First-principles data

- Ag₄Au (space group Immm, No. 71): HISS cell volume per atom 17.6 A^3/atom
- PSbZn (space group P3m1, No. 156): r²SCAN+rVV10 lowest optical phonon frequency at Γ (imaginary shown as negative) 75.59 1/cm
- Al₃As₃In₂P₂ (space group R3m, No. 160), at 4.5 GPa: DFT (PBEsol) static dielectric constant ε0 11.9
- Br₃Cl₃Cs₂Pb₂ (space group Cm, No. 8): PET-OMat-S (machine-learned potential) vt (polycrystal) 1.220 km/s, Debye temperature ΘD from the average sound velocity 120.7 K
- SeSnTe (space group P6₃mc, No. 186): r²SCAN+rVV10 (remark: without LO-TO splitting) maximum zone-center phonon frequency (no LO-TO splitting) 214 1/cm
- O₂Rb₂Zn (space group Ibam, No. 72): r²SCANh cell volume per atom 18.7 A^3/atom; vs experiment: O2Rb2Zn (P21/c): volume = 21.15 Å³/atom (diffraction)
- orthorhombic perovskite magnesium titanate: DFT (PBEsol) lowest optical phonon frequency at Γ (imaginary shown as negative) -128.5 1/cm
- Hf2TiS3Se3 (space group R3): DFT (PBEsol) theoretical band-gap energy 0.22 eV
- Co₂Cr (space group Immm, No. 71): DFT (PBEsol) density of electronic states g(E) within roughly 0.2 eV on either side of the Fermi level 1.339 states/eV per atom, mean magnitude of the group velocity on the Fermi surface 2.649 10⁵ m/s, spin polarization P close to the Fermi level -26.80 %, polycrystalline shear modulus in the Voigt-Reuss-Hill approximation 144.0 GPa, VRH-averaged elastic modulus E 367.4 GPa, largest local spin magnetic moment μ_spin 0.595 μB
- NbNiP₂ (space group P6₃/mmc, No. 194), on the lattice of NiMoP2: DFT (PBEsol) ab-plane electron-phonon resistivity at room temperature 18.12 uOhm cm, phonon resistivity ρph parallel to c at room temperature 8.566 uOhm cm, λep 0.287, 300 K electron mean free path 10.51 nm
- alpha-carbon monoxide: PET-OMat-S+D3(BJ) (machine-learned potential) cell volume per atom 21.0 A^3/atom
- ScTiW4 (space group F-43m): PBEsol+SOC density of electronic states g(E) within roughly 0.2 eV on either side of the Fermi level 0.711 states/eV per atom
- Ge₈PbSn₃ (space group P3m1, No. 156), -0.75% biaxial strain in the (11-20) plane: r²SCAN+rVV10 cell volume per atom 26.6 A^3/atom
- Ag₄CuPd (space group C2/m, No. 12): PET-MAD-S 1.6 (machine-learned potential) polycrystalline shear modulus in the Voigt-Reuss-Hill approximation 42.38 GPa, VRH-averaged elastic modulus E 111.8 GPa, ν_VRH 0.320, longitudinal wave velocity of the polycrystalline aggregate 3.925 km/s, vt (polycrystal) 2.022 km/s, Debye temperature ΘD from the average sound velocity 267.2 K
- CaNi₂P₂ (space group I4/mmm, No. 139): DFT (r2SCAN) (remark: without LO-TO splitting) maximum zone-center phonon frequency (no LO-TO splitting) 356 1/cm
- Al₂AuBaGe (space group I4mm, No. 107): SevenNet-0 (machine-learned potential) (remark: without LO-TO splitting) maximum zone-center phonon frequency (no LO-TO splitting) 251 1/cm